Simulation summary

Formula & Space group & System & Theory & Remark & Result & measured \\
\hline
TiMoN$_2$ & P$\bar{6}$m2, #187 & -3% isotropic strain within the (10$\bar{1}$0) plane & r2SCAN & - & D(E) averaged from about 0.2 eV below to about 0.2 eV above E$_F$ 0.337 states/eV per atom; Fermi-surface average of v$_F$ 2.422 10⁵ m/s & - \\
GaB$_5$N$_3$P$_3$ & P$\bar{6}$m2, #187 & external pressure of 2 GPa & rev-vdW-DF2 & - & electron band mass 0.37 m_e & - \\
LaMnAs & Amm2, #38 & - & PBE & - & lattice parameter a 4.211 Å; unit-cell parameter b 4.299 Å; c lattice constant 7.522 Å & - \\
Li$_6$PAs & P4/mmm, #123 & - & PET-OMAD-S (machine-learned potential) & - & E$_f$ -0.46 eV atom⁻¹ & - \\
TiWS$_3$Se & P3m1, #156 & - & LDA & - & density of states at the Fermi level 0.339 states/eV per atom & - \\
MgZnO$_2$ & Pm, #6 & - & GLLB-SC & doubtful & directional harmonic mean hole mass ⟨1/m$_h$*⟩⁻¹ 1.097 m_e & - \\
Zn$_2$SSe & P3m1, #156 & +2.25% isotropic strain within the (0001) plane & LDA & - & mean atomic volume 20.8 Å³ per atom & - \\
Rb2CaH2Cl2 & P4/mmm & - & HSE06 & - & calculated min. direct gap 4.949 eV & - \\
rock-salt ErSb & Fm$\bar{3}$m, #225 & +1% isotropic strain within the (111) plane & SevenNet-l3i5 (machine-learned potential) & - & mean atomic volume 29.4 Å³ per atom & unstrained ErSb (Fm-3m): volume = 28.46 Å³/atom (diffraction) \\
YScInN$_3$ & P3m1, #156 & -1.6% isotropic strain within the (10$\bar{1}$0) plane & PBEsol & - & elastic strain energy 8.188 meV/atom; mean in-plane stress (negative in compression) -6.486 GPa & - \\
HfZrTi4N6 & C2/m & - & optB88-vdW & - & D(E) averaged from about 0.4 eV below to about 0.4 eV above E$_F$ 0.384 states/eV per atom & - \\
PtCrO$_2$ & R$\bar{3}$m, #166 & - & r2SCAN & not the ground state & maximum spin magnetic moment on a single atom 2.884 μ_B & - \\